DFT results

crystal & symmetry & case & theory & remark & V/N [Å³ per atom] & measured \\
\hline
rhombohedral Sc$_{4}$AuCu$_{2}$Ga & R$\bar{3}$m & - & r2SCAN meta-GGA & - & 18.1 & - \\
trigonal Nb$_{2}$TiWC$_{4}$ & P3m1 & - & r2SCAN meta-GGA & - & 12.7 & - \\
triclinic Zn$_{2}$HgTe$_{3}$ & P1 & ε_[001] = -2.4%, uniaxial & SevenNet-l3i5+D3(BJ) (machine-learned potential) & - & 27.1 & - \\
Ta2GaC MAX phase & P63/mmc & +2.25% uniaxial strain along [1-100] & DFT (PBEsol) & - & 14.2 & - \\
trigonal CoPtF$_{6}$ & P$\bar{3}$1c & - & MACE-MPA-0 (machine-learned potential) & - & 12.9 & CoPtF6 (R-3): volume = 12.46 Å³/atom (diffraction) \\
tetragonal LaLu$_{5}$Ru$_{4}$Ni$_{2}$ & I4/mmm & - & HSEsol & - & 18.2 & - \\
tetragonal CsRbOsO$_{4}$ & I$\bar{4}$ & - & r2SCAN meta-GGA & - & 26.9 & - \\
Hf7Ru & I4/mmm & - & MACE-MPA-0 (machine-learned potential) & doubtful: it relaxed to a cell whose proportions differ from the given one's by over 8% & 20.8 & - \\
tetragonal CH$_{4}$P$_{2}$O & P$\bar{4}$2$_{1}$m & under 3 GPa & r2SCAN+D3(BJ) & - & 11.9 & - \\
tetragonal CoNi$_{5}$Si$_{3}$ & I$\bar{4}$m2 & - & DFT (PBEsol) & - & 12.0 & - \\
orthorhombic BaPd$_{3}$Ge & Imma & - & HSE06 hybrid DFT & - & 21.9 & - \\
trigonal BaHg$_{2}$P$_{2}$ & P$\bar{3}$m1 & - & PET-MAD-S 1.6 (machine-learned potential) & - & 25.9 & - \\
trigonal Cr$_{2}$MoSe$_{4}$Te$_{2}$ & P3m1 & under 4.5 GPa & BEEF-vdW & not the ground state; doubtful & 20.5 & - \\
Y4Co2Sn5 & C2/m & -1% biaxial strain in the (010) plane & HSE06 hybrid DFT & - & 22.7 & - \\
La3Te4 & I-43d & +1% uniaxial strain along [110] & DFT (PBEsol) & - & 31.0 & unstrained La3Te4 (I-43d): volume = 31.79 Å³/atom (diffraction) \\
monoclinic AgZn$_{2}$ScSe$_{4}$ & Pm & - & DFT (PBEsol) & - & 24.5 & - \\
tetragonal CsMg$_{4}$SbBi$_{2}$ & P4/mmm & - & r2SCAN meta-GGA & - & 33.1 & - \\
BaLuP2O8 & P-3m1 & +2% biaxial strain in the (0001) plane & BEEF-vdW & - & 16.7 & - \\
alpha-TiAu & - & ε_[001] = -0.8%, uniaxial & r2SCAN meta-GGA & - & 16.8 & unstrained TiAu (Pm-3m): volume = 17.23 Å³/atom (diffraction) \\
beta-BiFeO$_{3}$ & - & under 6 GPa & PET-OMat-S (machine-learned potential) & not the ground state & 12.0 & BiFeO3 (R3c) at ambient pressure: volume = 12.48 Å³/atom (diffraction) \\
orthorhombic K$_{2}$MnS$_{2}$ & Ibam & - & DFT (PBEsol) & - & 26.2 & volume = 27.06 Å³/atom (diffraction) \\
monoclinic C$_{6}$H$_{9}$N$_{3}$S$_{2}$ & P2$_{1}$ & (001)-plane biaxial strain: +2.4% & rVV10 & - & 12.1 & - \\
hexagonal SrAuAs & P$\bar{6}$m2 & under 2 GPa & DFT (PBEsol) & - & 23.4 & - \\
orthorhombic POI$_{3}$ & Pmn2$_{1}$ & ε_[001] = +1.5%, uniaxial & r2SCAN+D3(BJ) & - & 38.1 & - \\